First-principles data

- SiC4 in R3m, (0001) in-plane biaxial strain of +2%, no out-of-plane cell relaxation: GGA-PBE ΔE vs. the undeformed cell 13.09 meV atom⁻¹, average of the two in-plane principal stresses (tension taken as positive) 13.45 GPa
- MnBi2GeTe5 in P3m1: LDA (remark: doubtful: it includes the strain energy of another functional's geometry) E_f -0.03 eV atom⁻¹
- IrTaBa2O6 in P4/mmm: r²SCAN average DOS within approximately ±0.2 eV of the Fermi level 0.137 states/eV per atom
- TaTiSi4 in F222, 4 GPa: GGA-PBE average DOS within approximately ±0.2 eV of the Fermi level 0.255 states/eV per atom
- WNbS4, 2D sheet: GGA-PBEsol workfunction 5.92 eV
- rutile GeO2: GGA-PBE cell volume per atom 9.9 Å^3/atom; vs observed: volume = 9.26 Å³/atom (diffraction)
- Ni3LiCs2F12 in C2/m: PBE+U cell volume per atom 14.7 Å^3/atom
- chalcopyrite ZnGeP2: HSEsol calculated electronic band gap 1.89 eV; vs observed: band gap = 2.2 eV
- Cd4CuAs3 in P-6m2, 0.5 GPa: GGA-PBEsol lattice constant a 4.709 angstrom, c lattice constant 8.745 angstrom, ρ 7.299 g/cm³, mean distance to the closest neighbouring atom 2.723 angstrom, shortest center-to-vertex distance in the As coordination polyhedron 2.572 angstrom, largest As–ligand distance in the first coordination shell 3.086 angstrom
- Hf4CSb4 in I4/mmm: GGA-PBEsol average DOS within approximately ±0.2 eV of the Fermi level 0.873 states/eV per atom
- Ge5HfN8 in Pm: GGA-PBE cell volume per atom 13.5 Å^3/atom
- PtTe2 in P-3m1, +3% uniaxial strain along [0001], other dimensions held: LDA average DOS within approximately ±0.2 eV of the Fermi level 0.427 states/eV per atom, average Fermi velocity 5.345 10⁵ m/s
- Sc3InN4 in P-43m, -0.5% biaxial strain in the (111) plane: GGA-PBE calculated minimum direct band gap 2.175 eV
- Hf8C5 in R-3m: PET-MAD-S 1.6 (machine-learned potential) cell volume per atom 15.2 Å^3/atom
- SnHf3O8 in P-43m: B3LYP calculated minimum direct band gap 6.062 eV
- ScInZn4O7 in P63/mmc, +2% (0001) biaxial strain: r²SCAN electron band mass 0.24 m_e
- In2Ga2SbBi3 in Pm, (001) in-plane biaxial strain of -3.6%, no out-of-plane cell relaxation: WC calculated electronic band gap 0.00 eV
- PbSc3C in Pm-3m, +1.5% (001) biaxial strain: PW91 average DOS within approximately ±0.2 eV of the Fermi level 0.540 states/eV per atom, ΔE vs. the undeformed cell 5.903 meV atom⁻¹, average of the two in-plane principal stresses (tension taken as positive) 3.193 GPa
- Fe8Ta3Sc in P3m1, ferromagnetic order: r²SCAN average DOS within approximately ±0.4 eV of the Fermi level 0.738 states/eV per atom, spin polarization around the Fermi energy 14.85 %, max. atomic spin moment ms 2.409 Bohr magnetons
- Mg2AgPt in Fm-3m, at 8 GPa: r²SCAN cell volume per atom 15.5 Å^3/atom
- rutile TiO2 in P42/mnm, (001) in-plane biaxial strain of +1%, no out-of-plane cell relaxation: r²SCAN (remark: without LO-TO splitting) ω_max(Γ) 787 1/cm; vs observed: unstrained TiO2 (rutile, P42/mnm): highest zone-centre phonon = 826 cm⁻¹ (B2g, highest Raman-active mode)
- CsCl-type CsI, 4 GPa: GGA-PBEsol electron band mass 0.45 m_e; vs observed: CsI (CsCl type, Pm-3m) at ambient pressure: electron mass = 0.42 m_e (band mass, not polaron mass)
- SrSn2As2 in R-3m, -1.6% biaxial strain in the (0001) plane: MACE-MPA-0 (machine-learned potential) lowest optical phonon frequency at Γ (imaginary shown as negative) 57.35 1/cm
- SnZn2GeO6 in R3, uniaxial strain ∥ [0001]: +2%: rigid-ion Morse (force field) ΔE vs. the undeformed cell 2.932 meV atom⁻¹, stress along the uniaxial loading direction (positive for tension) 4.459 GPa